Calculations on VMn2Tl (space group Fm-3m) with DFT (PBEsol) (remark: doubtful) yield a bulk modulus of 111 GPa.
Calculations on a 2D form of ZrTiTe4 (biaxially strained in plane by +0.75%) with DFT (PBEsol) yield a work function of 4.90 eV.
Calculations on MgOsO3 (space group R-3, No. 148) with DFT (PBE) yield a volume of 10.7 Å³ per atom.
Calculations on Cr3FeSi4 (space group R3, No. 146) with MACE-MPA-0 (machine-learned potential) yield an elastic constant C44 of 109.0 GPa.
With PET-OMat-S (machine-learned potential), we obtain for Cs3KRb2Cl3Br3 (space group Cmm2, No. 35) (+3.6% equibiaxial strain in (010)) an energy relative to the unstrained cell of 6.163 meV/atom and a mean in-plane stress, positive in tension of 0.692 GPa.
Calculations on BaSi2 (space group P6/mmm, No. 191) (1.5 GPa) with RPBE yield a lowest optical phonon at the zone centre (negative if imaginary) of -47.59 cm⁻¹.
Calculations on GeGa3SbSe7 (space group P3m1, No. 156) with rev-vdW-DF2 yield a volume of 23.7 Å³ per atom.
Calculations on SnSi4Ge5 (space group I-4, No. 82) (under uniaxial strain of -0.5% in the [001] direction) with HSE06@PBE yield a calculated smallest direct gap of 1.841 eV.
Calculations on HfSn2S5Se (space group P3m1, No. 156) with PBE0@PBE yield a calculated smallest direct gap of 2.845 eV.
With DFT (PBE), we obtain for Na2NiF6 (space group Fm-3m, No. 225) a calculated band gap of 1.52 eV.
Calculations on SnSiGe2 (space group P3m1) (+3% biaxial strain in the (0001) plane) with GFN1-xTB (tight binding) (remark: without LO-TO splitting) yield a highest zone-center phonon of 291 cm⁻¹.
With DFT (PBE), we obtain for Au3PdSn4 (space group P2/m) (+2% uniaxial strain along [100], other dimensions held) a density of states within about 0.2 eV of the Fermi level of 0.342 states/eV per atom, an energy relative to the unstrained cell of 3.517 meV/atom and a uniaxial stress, positive in tension of 2.460 GPa.
Calculations on PAsO4 (space group Pnma, No. 62) with MACE-MPA-0+D3(BJ) (machine-learned potential) yield a volume of 12.9 Å³ per atom. In the lab, it shows a volume of 12.71 Å³/atom (diffraction).
With PBE+D3(BJ), we obtain for GaAlAsSb (space group P3m1, No. 156) (under uniaxial strain of +1.6% in the [0001] direction) (remark: without LO-TO splitting) a highest zone-center phonon of 326 cm⁻¹.
With DFT (PBE), we obtain for vacancy-ordered double perovskite Cs2HfCl6 a lowest optical phonon at the zone centre (negative if imaginary) of 31.87 cm⁻¹, a mean electronic relative permittivity of 2.695, a long-wavelength refractive index (mean over directions) of 1.642 and a birefringence (extraordinary less ordinary index) of 0.000.
Calculations on Cd (space group P6/mmm, No. 191) with DFT (PBE) (remark: doubtful) yield a mean Fermi velocity of 13.16 10⁵ m/s.
Calculations on paraelectric hexagonal YMnO3 (+1% equibiaxial strain in (10-10)) with DFT (PBE) yield a volume of 12.9 Å³ per atom. As measured, unstrained YMnO3 (P63cm) has a volume of 12.37 Å³/atom (180 K, diffraction).
Calculations on WMoSeTe3 (space group P3m1) (-2.25% biaxial strain in the (0001) plane, other dimensions held) with rev-vdW-DF2 yield a mean distance to the nearest neighbour of 2.660 Å, a shortest distance from Te to its first shell of neighbours of 2.714 Å and a longest distance from Te to its first shell of neighbours of 2.717 Å.
With DFT (PBE), we obtain for a 2D form of WTe2 an electron affinity of 3.57 eV.
With DFT (PBEsol), we obtain for RbAgCuBr4 (space group P42/mmc) (+2% biaxial strain in the (100) plane) a density of states within about 0.4 eV of the Fermi level of 0.201 states/eV per atom, an energy relative to the unstrained cell of 2.272 meV/atom and a mean in-plane stress, positive in tension of 0.487 GPa.
With DFT (PBE), we obtain for double perovskite Sr2CuWO6 (10 GPa) a lattice constant a of 5.382 Å, a lattice constant c of 8.270 Å, a density of 7.191 g/cm³, a mean distance to the nearest neighbour of 2.052 Å and a mean distance from the Cu site to its 6 nearest neighbours of 2.050 Å. In experiments on Sr2CuWO6 (I4/m) at ambient pressure, a = 5.429, c = 8.416 Å (300 K, neutron powder diffraction).
Calculations on In4SeS3 (space group Pm, No. 6) (applied [001]–[010] shear of +1.2%) with DFT (PBEsol) (remark: doubtful: the k-points may have missed a band edge, or a crossing of bands) yield an electron effective mass of 0.31 electron masses.
With PW91, we obtain for LiCuCl2 (space group R-3m, No. 166) (12 GPa) a volume of 14.3 Å³ per atom.
With PBE+U, we obtain for LiVSiO4 (space group Cmcm) a formation energy of -2.85 eV per atom.
Calculations on Hf2ZrGeO8 (space group Cm, No. 8) with DFT (PBEsol) yield a calculated band gap of 2.53 eV.
Calculations on CuAlO2 (space group I-42d, No. 122) (+2.4% equibiaxial strain in (001)) with DFT (PBEsol) yield a mean in-plane stress, positive in tension of 3.237 GPa.
Calculations on epsilon-FeSi-type NiSi (+1.6% (001) biaxial strain, out-of-plane dimension fixed) with DFT (PBE) yield a mean distance to the nearest neighbour of 2.386 Å, a shortest distance from Ni to its first shell of neighbours of 2.386 Å and a longest distance from Ni to its first shell of neighbours of 2.491 Å.
Calculations on α-Rh2O3 (+3% equibiaxial strain in (0001)) with DFT (PBE) yield a strain normal to the (0001) plane of -3.552 %.
Calculations on Ga8SnGeO16 (space group P-1, No. 2) (-1% equibiaxial strain in (010)) with DFT (PBEsol) yield a volume of 11.2 Å³ per atom.
Calculations on SiGe (space group P6_3/mmc, No. 194) with PET-OMAD-S (machine-learned potential) yield an energy relative to the R-3m structure of 263.6 meV/atom.
Calculations on As2Sn2O7 (space group Fd-3m, No. 227) with MACE-MPA-0 (machine-learned potential) yield a longitudinal speed of sound in a polycrystal of 6.474 km/s, a transverse speed of sound in a polycrystal of 3.496 km/s and an elastic Debye temperature of 498.7 K.
Calculations on Hf4PtMg (space group C2/m) with SevenNet-l3i5 (machine-learned potential) yield a formation energy of -0.36 eV per atom.